DFT results

Pd2GeSi [Pmn2_1, no. 31], (100) facet, 5.2 Å thick film; PBE; vacuum work function 4.52 eV
Al, (001) facet, 8.0 Å thick film; optB88-vdW; vacuum work function 4.40 eV; vs experiment: work function = 4.41 eV (fcc, (001) face)
gamma-TiCu [P4/nmm, no. 129], (110) facet, 8.8 Å thick film; LDA; vacuum work function 4.54 eV
FeCoPtNi [P4mm, no. 99], (110) facet, 5.5 Å thick film; r2SCAN; vacuum work function 4.90 eV
trigonal Ti2C [R-3m, no. 166], (11-20) facet, 7.6 Å thick film; LDA; vacuum work function 3.35 eV
In [Im-3m], (110) surface, 13.5 Å film; MS2; vacuum work function 3.92 eV; vs experiment: In (tetragonal, In type, I4/mmm): work function = 4.08 eV
ScNbC2 [R-3m, no. 166], (11-20) facet, 9.6 Å thick film; r2SCAN; vacuum work function 3.44 eV
β-MoB [Cmcm, no. 63], (001) facet, 7.7 Å thick film; WC; vacuum work function 4.36 eV
Ni2GeSi, (100)-oriented slab, thickness ~9 Å, Pd replacing the outermost Ge atoms; PBEsol; vacuum work function 4.88 eV
CoNiSi4 [C2/m, no. 12], (001) facet, 6.4 Å thick film; PBEsol; vacuum work function 4.99 eV
NaBi [P4/mmm], (101) surface, 14.1 Å film; r²SCAN+rVV10; vacuum work function 3.49 eV
HfSnS2Se2 [P2/m, no. 10], two-dimensional (2D) nanosheet, 3-layer-thick film; LDA; vacuum work function 6.13 eV
L10 NiFe, (110) facet, 8.9 Å thick film; PBEsol; vacuum work function 4.36 eV
rock-salt TiN [Fm-3m], (001) surface, 10.6 Å film; PBE; vacuum work function 2.91 eV; vs experiment: TiN (Fm-3m): work function = 3.74 eV
ZrTiTe4 [P2/m, no. 10], two-dimensional (2D) nanosheet, 3-layer-thick film; PBE+D3(BJ); vacuum work function 4.88 eV
YIrC2 [Amm2, no. 38], (010) facet, 11.6 Å thick film; optB88-vdW; vacuum work function 4.30 eV
Fe2N [Pbcn], (001) surface, 9.5 Å film; PBE; vacuum work function 3.80 eV
rock-salt SnSe [Fm-3m, no. 225], (110) facet, 10.5 Å thick film; PBEsol (remark: doubtful); vacuum work function 4.14 eV; vs experiment: SnSe (Pnma): work function = 3.9 eV
hcp Tb [P6_3/mmc, no. 194], (0001) facet, 5.6 Å thick film; PBE; vacuum work function 3.46 eV; vs experiment: Tb (P63/mmc): work function = 3 eV (quoted in a compiled table of the elements' work functions)
TiVS4 [P2/m], sheet, 2 layers; PBE+D3(BJ); vacuum work function 5.65 eV
YTi2S4I [P4/mmm, no. 123], (101) facet, 12.4 Å thick film; PBEsol; vacuum work function 4.79 eV
Ta4NbC5 [C2/m], (100) surface, 4.6 Å film; vdW-DF-C09; vacuum work function 4.26 eV
W3GeSi5 [Cm, no. 8], (010) facet, 4.6 Å thick film; PBE; vacuum work function 4.42 eV
MnBiSbTe4, neutral V_{Te} (next to 3 Sb) in a sheet, 28 atoms per supercell; PBEsol (remark: doubtful); vacuum work function 4.22 eV